Calculated properties

BeZnS2 (space group P3m1), +3% biaxial strain in the (0001) plane, other dimensions held
functional: GGA-PBE
remark: without LO-TO splitting
ω$_{max}$(Γ): 529 cm^-1

tetragonal Ge$_3$Si (space group P-4m2), uniaxial [100] strain of -1.5%
functional: GFN1-xTB (tight binding)
remark: without LO-TO splitting
ω$_{max}$(Γ): 327 cm^-1

Zn3SiTe (space group Pmmm)
functional: DFT-LDA
remark: without LO-TO splitting
ω$_{max}$(Γ): 366 cm^-1

trigonal V$_2$SSe$_3$ (space group P-3m1)
functional: PBE+D3(BJ)
remark: without LO-TO splitting
ω$_{max}$(Γ): 392 cm^-1

GePdO2 (space group P4/mmm)
functional: GGA-PBEsol
remark: without LO-TO splitting
ω$_{max}$(Γ): 619 cm^-1

bromargyrite (AgBr)
functional: PET-OMAD-S (machine-learned potential)
remark: without LO-TO splitting
ω$_{max}$(Γ): 89 cm^-1
expt.: highest zone-centre phonon = 79 cm⁻¹ (290 K, far-infrared reflection)

tetragonal TaAs (tantalum arsenide) (space group I4$_1$md), +1.6% isotropic strain within the (001) plane
functional: PET-OMat-S (machine-learned potential)
remark: without LO-TO splitting
ω$_{max}$(Γ): 244 cm^-1
expt.: unstrained TaAs (non-centrosymmetric body-centred tetragonal, I41md): highest zone-centre phonon = 260.9 cm⁻¹ (single crystal, 300 K, polarized Raman scattering)

tetragonal Mg$_2$SnSiN$_4$ (space group I-4), uniaxial [100] strain of -0.75%
functional: DFT-LDA
remark: without LO-TO splitting
ω$_{max}$(Γ): 784 cm^-1

cubic TlPbI$_3$ (thallium lead iodide) (space group Pm-3m)
functional: GGA-PBE
remark: without LO-TO splitting
ω$_{max}$(Γ): 72 cm^-1

hexagonal BaTiO3 (space group P63/mmc), +2% uniaxial strain along [1-100]
functional: PET-MAD-S 1.6 (machine-learned potential)
remark: without LO-TO splitting
ω$_{max}$(Γ): 768 cm^-1
expt.: unstrained BaTiO3 (P4mm): highest zone-centre phonon = 519 cm⁻¹ (polycrystal, Raman)

tetragonal AuI (gold iodide) (space group P4$_2$/ncm), +3% isotropic strain within the (001) plane
functional: PBE+D3(BJ)
remark: without LO-TO splitting
ω$_{max}$(Γ): 200 cm^-1

monoclinic MgSiO$_3$ (space group C2/m)
functional: MACE-MPA-0 (machine-learned potential)
remark: without LO-TO splitting
ω$_{max}$(Γ): 951 cm^-1
expt.: MgSiO3 (R-3): highest zone-centre phonon = 802 cm⁻¹ (powder, 293 K, Raman spectroscopy)

tausonite (SrTiO$_3$), under biaxial strain of +1.5% in the (111) plane, other dimensions fixed
functional: GGA-PBEsol
remark: without LO-TO splitting
ω$_{max}$(Γ): 507 cm^-1
expt.: unstrained SrTiO3 (cubic perovskite, Pm-3m): highest zone-centre phonon = 546 cm⁻¹ (earlier experimental reports)

rhombohedral Al$_2$AsSb (space group R3m), +1% isotropic strain within the (11-20) plane
functional: CHGNet 0.3.0 (machine-learned potential)
remark: without LO-TO splitting
ω$_{max}$(Γ): 271 cm^-1

cubic KTaO$_3$, -4.5% [111] uniaxial strain, lateral dimensions fixed
functional: r2SCAN meta-GGA
remark: without LO-TO splitting
ω$_{max}$(Γ): 606 cm^-1
expt.: unstrained KTaO3 (Pm-3m): highest zone-centre phonon = 543 cm⁻¹ (powder, 300 K, infrared reflectivity)

monoclinic NbMo$_3$C$_2$N$_2$ (space group Pm)
functional: PET-MAD-S 1.6 (machine-learned potential)
remark: without LO-TO splitting
ω$_{max}$(Γ): 631 cm^-1

orthorhombic NaLi$_3$Se$_2$ (sodium lithium selenide) (space group Cmme)
functional: PET-OMat-S (machine-learned potential)
remark: without LO-TO splitting
ω$_{max}$(Γ): 527 cm^-1

cubic Au$_2$PdAg intermetallic (space group F-43m)
functional: optB88-vdW
remark: without LO-TO splitting
ω$_{max}$(Γ): 170 cm^-1

SrHgPCl (space group Pmm2)
functional: MACE-MPA-0 (machine-learned potential)
remark: without LO-TO splitting
ω$_{max}$(Γ): 327 cm^-1

tetragonal CSi$_3$ (space group P-4m2)
functional: r2SCAN meta-GGA
remark: without LO-TO splitting
ω$_{max}$(Γ): 628 cm^-1

orthorhombic LiAlHf$_2$O$_6$ (lithium aluminum hafnium oxide) (space group Pmm2)
functional: SevenNet-l3i5 (machine-learned potential)
remark: without LO-TO splitting
ω$_{max}$(Γ): 819 cm^-1

monoclinic MgGeZn$_2$O$_4$ (space group Cm)
functional: MACE-MPA-0 (machine-learned potential)
remark: without LO-TO splitting
ω$_{max}$(Γ): 561 cm^-1

cubic Li$_2$InSn intermetallic (space group Fm-3m)
functional: GGA-PBEsol
remark: without LO-TO splitting
ω$_{max}$(Γ): 294 cm^-1

orthorhombic B$_3$PAs$_2$ (space group Imm2), +2.4% isotropic strain within the (100) plane
functional: GFN1-xTB (tight binding)
remark: without LO-TO splitting
ω$_{max}$(Γ): 710 cm^-1

GaSe (gallium selenide), ultrathin sheet
functional: MACE-MPA-0 (machine-learned potential)
remark: without LO-TO splitting
ω$_{max}$(Γ): 281 cm^-1

monoclinic In$_2$GeSiO$_7$ (space group Cm), -0.75% isotropic strain within the (100) plane
functional: GGA-PBE
remark: without LO-TO splitting
ω$_{max}$(Γ): 1040 cm^-1

chalcopyrite AgGaSe$_2$ (space group I-42d)
functional: r2SCAN meta-GGA
remark: without LO-TO splitting
ω$_{max}$(Γ): 241 cm^-1
expt.: highest zone-centre phonon = 252.1 cm⁻¹ (polarised infrared spectroscopy)

trigonal NaLi$_5$P$_2$ (sodium lithium phosphide) (space group P3m1), -1% isotropic strain within the (0001) plane
functional: GGA-PBEsol
remark: without LO-TO splitting
ω$_{max}$(Γ): 473 cm^-1

AgCuAl (space group P3m1)
functional: GGA-PBEsol
remark: without LO-TO splitting
ω$_{max}$(Γ): 295 cm^-1

MgLu2O4 (space group I4/mmm), at 6 GPa
functional: GGA-PBE
remark: doubtful; without LO-TO splitting
ω$_{max}$(Γ): 906 cm^-1

Ba2MnTaO6 (space group P4/mmm)
functional: PET-OMat-S (machine-learned potential)
remark: without LO-TO splitting
ω$_{max}$(Γ): 669 cm^-1

tetragonal TiZrC$_2$ (titanium zirconium carbide) (space group P4/nmm)
functional: SevenNet-l3i5 (machine-learned potential)
remark: without LO-TO splitting
ω$_{max}$(Γ): 655 cm^-1